rSCAN gives hexagonal diamond Si (P6_3/mmc) (ε_biaxial = -1.5%, strain plane (0001)) a calculated largest gap near EF of 0.554 eV and a calculated energy of the lowest unoccupied state relative to the highest occupied state of 0.554 eV. Measurements on unstrained Si (4-layer polytype, P63/mmc) find a band gap of 1.2 eV (optical transmission). PBEsol predicts that a (11-20)-oriented surface of ordered NiAs0.5Sb0.5 (P-6m2) (9.4 Å thick film) has a workfunction of 4.74 eV. PBEsol predicts that cubic HfO2 has a mean atomic volume of 10.7 A^3/atom. Experimentally, it has a volume of 11.15 Å³/atom (diffraction). r2SCAN gives Co3Mo (Pm-3m) a calculated electronic band gap of 0.00 eV. rev-vdW-DF2 gives Ta2NbC3 (P-3m1) a density of states N(E) averaged over approximately EF ± 0.2 eV of 0.302 states/eV per atom. PBEsol gives Au substituting for Ni in ThNi2 (Fd-3m) (1 in 16) a density of states N(E) averaged over approximately EF ± 0.4 eV of 1.043 states/eV per atom. PBEsol gives I incorporated on the Cl sublattice in BaClK3Se2 (P4/mmm) (1 of 4 replaced) a substitution energy of 0.96 eV. PBE+D3(BJ) predicts that a (110)-oriented surface of ordered Cd0.5Zn0.5Te (I-42d) (8.9 Å thick film) has a calculated lowest direct bandgap of 1.721 eV.